CdZnSn2O6 (R3) by SevenNet-l3i5 (machine-learned potential) => E_f -1.5 eV/atom
Ti6GaPb (P-6m2) by GGA-PBE => E_f -0.2 eV/atom
CoSnF6 (Fm-3m) by r2SCAN+rVV10 => E_f -2.5 eV/atom
Ba2ZrPbO6 (P4/mmm) by GGA-PBE (remark: doubtful: it includes the strain energy of another functional's geometry) => E_f -2.5 eV/atom
MoNbS2Se2 (P3m1) by GGA-PBE (remark: doubtful: it includes the strain energy of another functional's geometry) => E_f -0.9 eV/atom
Y2GeSiO7 (Cm) by SevenNet-0 (machine-learned potential) => E_f -2.9 eV/atom
TiNbWC3 (P3m1) by GGA-PBEsol => E_f -0.5 eV/atom
ZrGa3 (I4/mmm) by GGA-PBE => E_f -0.5 eV/atom
Er12Mn5Pb (Immm) by GGA-PBE => E_f 0.0 eV/atom
indium monosulfide (P63/mmc), started as P63/mmc by PET-OMAD-S (machine-learned potential) (remark: doubtful: it includes the strain energy of another functional's geometry) => E_f -0.5 eV/atom [measured: InS (Pnnm): formation enthalpy -33 kcal/mol (298 K)]
PbSiBi2 (R3m) by PET-OMAD-S (machine-learned potential) (remark: doubtful: it includes the strain energy of another functional's geometry) => E_f 0.4 eV/atom
SiGa (I-4m2) by SCAN (remark: doubtful: it includes the strain energy of another functional's geometry) => E_f 0.4 eV/atom
Ge2Ga2Te5 (Cm) by vdW-DF => E_f -0.1 eV/atom
KSrNbPO6 (F-43m) by revTPSS (remark: doubtful: it includes the strain energy of another functional's geometry) => E_f -2.3 eV/atom
TaVO5 (Cmcm) by GGA-PBE (remark: doubtful) => E_f -2.4 eV/atom
MoReS3Te (P3m1) by PET-OMat-S (machine-learned potential) (remark: doubtful: it includes the strain energy of another functional's geometry) => E_f -0.4 eV/atom
TaSn2S4Se2 (P-3m1) by PBE+D3(BJ) => E_f -0.6 eV/atom
InGa2N3 (Imm2) by PET-OMAD-S (machine-learned potential) => E_f -0.4 eV/atom
lithium tetrafluoroaluminate (P-43m) by rSCAN => E_f -3.6 eV/atom
Ag2CoIn3Sn2 (Pm) by GGA-PBE => E_f 0.1 eV/atom
In4PAs3 (Cm) by GGA-PBEsol => E_f -0.2 eV/atom
InGaSe2 (R3m) by PBEsol+D3(BJ) (remark: doubtful: it includes the strain energy of another functional's geometry) => E_f -0.4 eV/atom
TaNbO4 (P21/c) by r²SCAN => E_f -2.8 eV/atom
LiAuS2 (C2/c) by GGA-PBE => E_f -0.4 eV/atom
C15 ZrCo2 (Fd-3m) by PET-OMat-S (machine-learned potential) => E_f -0.3 eV/atom [measured: formation enthalpy -107 kJ/mol (298 K, direct synthesis calorimetry)]
SnBrCl (P4/nmm) by SevenNet-l3i5 (machine-learned potential) => E_f -0.9 eV/atom
W2IrAg (Pmm2) by GGA-PBEsol (remark: doubtful: it includes the strain energy of another functional's geometry) => E_f 0.2 eV/atom
cubic lanthanum oxide by r²SCAN => E_f -3.8 eV/atom [measured: La2O3 (A-type hexagonal, P-3m1): formation enthalpy -1793.7 kJ/mol, or -3.7181 eV/atom]
Sr2TiPbO6 (Fm-3m) by WC => E_f -2.6 eV/atom
MnFePtNi (Pmmm) by GGA-PBEsol => E_f -0.2 eV/atom
Hg4TeSeS2 (Cm) by GGA-PBE (remark: doubtful: it includes the strain energy of another functional's geometry) => E_f -0.2 eV/atom
AlLuO3 (P3m1) by GGA-PBEsol => E_f -3.1 eV/atom